[PBEsol] CrHfMo2N4 (space group #156): volume per atom = 10 Å^3/atom
[PBEsol] Co2Si2U (space group #129): polycrystalline transverse sound velocity = 2.517 km s⁻¹, Debye temperature from elastic constants = 351.8 K
[HISS] A15 GeV3, +1.8% shear strain between [110] and [001]: electronic density of states near the Fermi level (within about 0.2 eV) = 0.755 states/eV per atom, strain energy per atom = 0.383 meV/atom, shear stress = 0.724 GPa
[r2SCAN+D3(BJ)] As2Cu3La (space group #164): E_form = -0.6 eV atom⁻¹
[r2SCAN+rVV10] GeO2Sn (space group #7), +1% biaxial strain in the (010) plane, other dimensions held: threshold energy for strong absorption (10 per micrometer) = 3.227 eV, reflectivity at 589 nm = 20.86 %, index of refraction at 589 nm = 2.681, absorption index k at 589 nm = 0.006, index of refraction at 193 nm = 1.644, absorption index k at 193 nm = 1.260
[DD-PBE0] Li2O (space group Pnma): calculated min. direct gap = 8.940 eV, median energy of optical transitions = 13.00 eV
[HSE06] MgO3Sn2 (space group #11): calculated min. direct gap = 1.700 eV
[SevenNet-0 (machine-learned potential)] N2NbTa (space group #6), Pm order with 42% unlike pairs: volume per atom = 12 Å^3/atom
[PBEsol] Ag9FeZn2 (space group #123): electronic density of states near the Fermi level (within about 0.4 eV) = 0.567 states/eV per atom, electron spin polarization in an energy window around E_F = -45.16 %, largest atomic spin magnetic moment = 2.948 μ_B
[PBEsol] Mo14NbTa (space group #65): volume per atom = 16 Å^3/atom
[HSE12s] O6SbScZn2 (space group #146): calculated min. direct gap = 4.822 eV
[PBEsol] FeNi3S4 (space group #215) (remark: without LO-TO splitting): highest-frequency Γ mode without LO–TO splitting = 406 cm^-1
[PBEsol] Mn4Co5 (space group I4/mmm): E_form = 0.1 eV atom⁻¹
[CHGNet 0.3.0 (machine-learned potential)] A15 SnV3: volume per atom = 15 Å^3/atom [experiment: volume 15.44 Å³/atom (diffraction)]
[PBEsol] SrCoPdO6 (space group P-31m): volume per atom = 13 Å^3/atom
[PBEsol] manganese aluminum (space group #123), -2.25% uniaxial strain along [001], other dimensions held: average distance from each atom to its closest neighbor = 2.557 Å, smallest first-neighbour distance of manganese = 2.557 Å, distance from Mn to its farthest first-shell neighbor = 2.726 Å